LaB6 in Pm-3m; MS2; calculated band gap: 0.00 eV
TaCuS3 in Pnma, orthorhombic, +2.4% biaxial strain in the (001) plane; PBE0; calculated band gap: 1.98 eV; vs experiment: TaCuS3 (Pnma): optical gap 1.0 eV (roughly, at an unstated temperature, by diffuse reflectance, on a powder)
wurtzite aluminum nitride in P6_3mc, hexagonal; GW (G₀W₀@PBE); calculated band gap: 5.62 eV; vs experiment: band gap 6.05 eV (2H, direct)
RuTiSr2O6 in I4/m, tetragonal, -1.2% biaxial strain in the (001) plane; PBE; calculated band gap: 0.00 eV
AlIn2P2As in P3m1, trigonal, at 3 GPa; HSE06@PBE; calculated band gap: 1.56 eV
Ru3NbO8 in Cmmm, orthorhombic, -2% biaxial strain in the (100) plane; PBE; calculated band gap: 0.00 eV
Pt6GeSb in I4mm, tetragonal; PBE; calculated band gap: 0.00 eV
MoTiN in R3m, rhombohedral; PW91; calculated band gap: 0.00 eV
InScGaN3 in P3m1, trigonal; PBEsol; calculated band gap: 1.39 eV
PbMgSSe in R3m, rhombohedral; HSE06@PBE; calculated band gap: 1.30 eV
Pb2GeSi in C222, orthorhombic; r²SCAN; calculated band gap: 0.00 eV
PdZrSe4 in P2/m, monoclinic, +2.4% uniaxial strain along [001], other dimensions held; LDA; calculated band gap: 0.00 eV
cesium nickel trichloride in P6_3/mmc, hexagonal, +2.4% uniaxial strain along [0001]; PBEsol; calculated band gap: 0.90 eV; vs experiment: unstrained CsNiCl3 (P63/mmc): optical gap 3.51 eV (powder, diffuse reflectance)
Al2EuSi2 in P-3m1, trigonal; WC; calculated band gap: 0.00 eV
SnSTe, sheet; r²SCAN; calculated band gap: 0.00 eV
baddeleyite-type titania; LDA; calculated band gap: 2.18 eV; vs experiment: TiO2 (phase not stated): band gap 3.0 eV (298 K)